Bi2S (P2/m), (001) facet by r2SCAN+rVV10 → specific surface energy 0.22 J m⁻²
ScPt6Zn (P4/mmm) by r2SCAN → shear modulus 90 GPa, Young's modulus E 238 GPa
KAgHgGeS4 (I-4) by r2SCAN → electronic dielectric permittivity ε_el (r2SCAN meta-GGA) 6.46
K3ZnH5 (I4/mcm) by an optimally tuned hybrid with spin-orbit coupling → theoretical bandgap 6.68 eV
NaAgNi2V2O8 (P-1) by HSE06 → theoretical bandgap 3.77 eV
ordered InSb0.5As0.5 (I-42d) by r2SCAN+rVV10 → shear modulus 25 GPa, Young's modulus E 65 GPa
Ni2ZnSi3 (R3m) by r2SCAN → net magnetic moment μ 0.00 Bohr magnetons per atom
La2Ce2O7 (Fd-3m) by r2SCAN+rVV10 → total (electronic + ionic) dielectric constant 23.7
ZrTa2S7 (P21/m) by r2SCAN+rVV10 → maximum local moment m_max 0.31 Bohr magnetons, magnetic polarization J 0.00 T, magnitude of the spin polarization at the Fermi level 0.00 %, energy of the lowest non-ferromagnetic order relative to the ferromagnetic state -26 meV per magnetic atom
FrPaS3 (Pm-3m), elements: metals by r2SCAN+rVV10 → minimum swap energy ΔE_swap over pairs of unlike atoms 4.54 eV
tin diiodide (P-3m1), (0001) facet by r2SCAN+rVV10 → E_vac − E_VBM (semilocal DFT) 5.53 eV, semilocal EA 3.69 eV [lab value: SnI2 (C2/m): ionisation energy 5.64 eV (film, UPS)]
Ti2Al5Ge (Cmmm), (010) facet by PBEsol → work function Φ 4.12 eV
RbSc2Ti3N6 (P-3m1) by r2SCAN → crystallographic density D_x 4.86 g/cm^3, energy above the convex hull of competing phases 15 meV atom⁻¹, atomisation energy per atom 6.02 eV atom⁻¹, density of states at the Fermi level 0.11 per eV per atom
CaMg2Pt (Pnma), (111) facet by r2SCAN → specific surface energy 0.88 J m⁻²
SrLaNiSn (Pnma) by r2SCAN (remark: the magnetic order is undecided) → net magnetic moment μ 0.10 Bohr magnetons per atom
Ni8Ir2Zn8PbTe2 (I4/mmm) by r2SCAN → ΔE_f -0.18 eV atom⁻¹
Mg2V5B12 (R-3m) by r2SCAN → net magnetic moment μ 0.00 Bohr magnetons per atom
Cm3TaO7 (C2221) by HSE06 → theoretical minimum direct band gap 4.48 eV
TlBe31AsTe31 (P1) by HSE06 → theoretical bandgap 1.92 eV
NbAgZn (Cmme), (001) surface by r2SCAN → specific surface energy 1.08 J m⁻²
NaLaCo2O5 (P21/m) by r2SCAN → shear modulus 65 GPa, Young's modulus E 170 GPa
MgFe2Rh4Hg2H (I4/mmm) by r2SCAN → cell volume per atom 14.3 Å³ per atom
MgPH (P21/m) by HSE06 → ΔE_f -0.43 eV atom⁻¹
VO(PO4) (P4/n) by r2SCAN+D4 → ΔE_f -2.47 eV atom⁻¹ [lab value: VO(PO4) (phase not stated): formation enthalpy -1658.5 kJ/mol (298 K)]